First-principles data

compound	space group	theory	theoretical band gap E_g [eV]	measured
RbCsGaF5	No. 47	DFT-PBEsol	5.73	-
MgZn3Te4	No. 156	DFT-r2SCAN	1.84	MgZn3Te4 (alloy, F-43m): band gap = 2.4 eV (UV-vis-NIR transmittance)